First-principles data

At the rVV10 level, SnH4 (space group C2/c) (at 3 GPa) shows a minimum optical phonon frequency ω_min at the Γ point (imaginary modes negative) of 45.18 cm-1.
At the GGA-PBEsol level, Mg2HgZnTe4 (space group Pmm2) (remark: doubtful) shows a static dielectric constant of 11.7.
At the SCAN+rVV10 level, L12 VPd3 (remark: not the ground state) shows a density of electronic states g(E) within roughly 0.2 eV on either side of the Fermi level of 1.164 states/eV per atom, an average electron speed at the Fermi level of 2.423 10⁵ m/s, an electron spin polarization in an energy window around E_F of 81.99 % and a maximum local spin moment of 1.606 μ_B.
At the r²SCAN level, tetragonal Ba1 N2 Sr1 Zn1 (space group #107) shows a direction-averaged lattice contribution to the thermal conductivity at 300 K of 2.537 W/m·K, an in-plane (⊥ c) lattice thermal conductivity at 300 K of 2.452 W/m·K, a c-axis phonon thermal conductivity κ_ph at T = 300 K of 2.705 W/m·K and a Tr(κ_L)/3 at 300 K with zero isotopic mass variance of 2.556 W/m·K.
According to vdW-DF2, rhombohedral Au1 Sc1 Se2 (space group #166) has a heat of formation of -1.10 eV/atom.
According to PET-OMAD-S (machine-learned potential), cubic Ba2 Sb1 (space group #225) has a minimum optical phonon frequency ω_min at the Γ point (imaginary modes negative) of 83.07 cm-1.
According to MACE-MPA-0 (machine-learned potential), rhombohedral In1 N1 V2 (space group #166) has an average volume per atom of 12.9 Å3/atom.
According to HSE, Cd2Mg3ZnS6 (space group P1) has a transverse sound velocity v_t of the polycrystalline aggregate of 2.559 km s⁻¹ and a Debye temperature from elastic constants of 300.5 K.
At the PET-OMAD-S (machine-learned potential) level, orthorhombic ordered GaAs0.8Sb0.2 (space group #44) shows a minimum optical phonon frequency ω_min at the Γ point (imaginary modes negative) of 55.35 cm-1, a direction-averaged lattice contribution to the thermal conductivity at 300 K of 17.67 W/m·K and a Tr(κ_L)/3 at 300 K with zero isotopic mass variance of 17.91 W/m·K.
According to PBE0, rhombohedral Al2 Ga2 P3 Sb1 (space group #160) has a calculated minimum vertical band gap of 1.218 eV.
At the PET-OMat-S (machine-learned potential) level, rhombohedral Ga1 In1 P1 Sb1 (space group #160) (under uniaxial strain of +1.2% in the [0001] direction) shows a strain energy of 1.045 meV/atom and a uniaxial normal stress (compression negative) of 0.998 GPa.
At the r²SCAN level, orthorhombic ordered Mg0.25Hg0.75Te (space group #38) (using the CdHg3Te4 cell parameters) (remark: without LO-TO splitting) shows a highest phonon wavenumber at q = 0 (without LO–TO splitting) of 241 cm-1.
At the MACE-MPA-0 (machine-learned potential) level, orthorhombic Ga1 In1 Sc1 Zn1 (space group #47) shows an average volume per atom of 18.9 Å3/atom.
According to GGA-PBEsol, D019 WCo3 (space group #194) (-2% equibiaxial strain in (0001)) has a magnetization M of 0.16 μB/atom.
According to r²SCAN, tetragonal Mg5 Sc3 (space group #139) has a density of electronic states g(E) within roughly 0.2 eV on either side of the Fermi level of 0.834 states/eV per atom.
At the PET-OMAD-S (machine-learned potential) level, cubic Ge3 P4 (space group #215) shows a polycrystalline P-wave velocity of 5.350 km s⁻¹, a transverse sound velocity v_t of the polycrystalline aggregate of 3.160 km s⁻¹ and a Debye temperature from elastic constants of 386.1 K.
At the GGA-PBEsol level, tetragonal Ag4 Ca1 Mg2 Sr5 (space group #139) (using the BaSr5Mg2Ag4 cell parameters) shows a mean nearest-neighbour distance of 3.383 Å and an average Ca-site bond length (14 nearest neighbors) of 3.541 Å.
At the optB86b-vdW level, Sc4SnSiO4 (space group Cmmm) (remark: doubtful: it includes the strain energy of another functional's geometry) shows an energy of mixing ΔE_mix (reference states: Sc2SnO2 and Sc2SiO2, both in space group I4/mmm) of 4.040 meV/atom.
According to HISS, L12 Pd3Sn (space group #221) has an average volume per atom of 15.9 Å3/atom. When it is measured, the volume is 15.71 Å³/atom (diffraction).
According to HSE, rhombohedral Cd2 In1 O8 Sc3 (space group #166) (-1.2% equibiaxial strain in (0001)) has a calculated minimum vertical band gap of 4.138 eV.
According to HSE, tetragonal Al1 Au2 Ba1 Ca1 (space group #119) (remark: doubtful: it includes the strain energy of another functional's geometry) has a heat of formation of -0.55 eV/atom.
According to GGA-PBEsol, orthorhombic Ca2 Ni1 Pd1 Zn1 (space group #44) (+3% equibiaxial strain in (001)) has a density of electronic states g(E) within roughly 0.2 eV on either side of the Fermi level of 0.490 states/eV per atom, a strain energy of 10.76 meV/atom and a direction-averaged in-plane stress σ_ip (positive for tension) of 2.899 GPa.
According to r²SCAN, orthorhombic Mo1 O8 V2 (space group #35) (under uniaxial strain of +2% in the [001] direction) has a unit-cell edge length a of 3.633 Å, a unit-cell parameter b of 19.10 Å, a unit-cell parameter c of 4.228 Å, a calculated density of 3.688 g cm⁻³, a mean nearest-neighbour distance of 1.718 Å and a minimum distance from V to its nearest neighbors of 1.578 Å. In experiments on Mo1 O8 V2 (Cmm2), a = 3.62, b = 19.4, c = 4.13 Å (diffraction, on the paper's own axes).
According to r²SCAN, Li4CuNCl2 (space group Immm) has a minimum optical phonon frequency ω_min at the Γ point (imaginary modes negative) of 103.8 cm-1.
At the MACE-MPA-0 (machine-learned potential) level, cubic Al1 Mn1 Mo1 W1 (space group #216) shows a polycrystalline P-wave velocity of 5.294 km s⁻¹, a transverse sound velocity v_t of the polycrystalline aggregate of 2.742 km s⁻¹ and a Debye temperature from elastic constants of 375.6 K.
At the DFT-LDA level, tetragonal Hg1 K2 Se4 Si1 (space group #121) (remark: doubtful) shows an electron band mass of 0.44 m_0.
At the r²SCAN level, tetragonal F1 H5 K2 Mg1 Zn1 (space group #107) (remark: doubtful: the cell and its end members may not have kept one structure) shows an energy of mixing ΔE_mix (reference states: MgK2ZnF6 and MgK2ZnH6, both in space group Fm-3m) of -10.22 meV/atom.
At the GGA-PBEsol level, Ba8Sb3P (space group Amm2) shows an average volume per atom of 39.2 Å3/atom.
At the PET-OMat-S+D3(BJ) (machine-learned potential) level, SO2 (space group P212121) shows an average volume per atom of 17.7 Å3/atom. Experiment gives SO2 (Aea2) a volume of 18.45 Å³/atom (143 K, diffraction).
According to GGA-PBEsol, Ni2AgSn (space group Cmcm) has a room-temperature resistivity of 12.1 μΩ·cm.
At the SOGGA11 level, orthorhombic ordered Ga0.75Al0.25P (space group #38) (using the Ga3AlAs4 cell parameters) shows a calculated E_g of 1.08 eV.
According to HSE, chalcopyrite ZnSnAs2 (space group #122) has a heat of formation of -0.27 eV/atom. As measured, it has a formation enthalpy of -58.6 kJ/mol.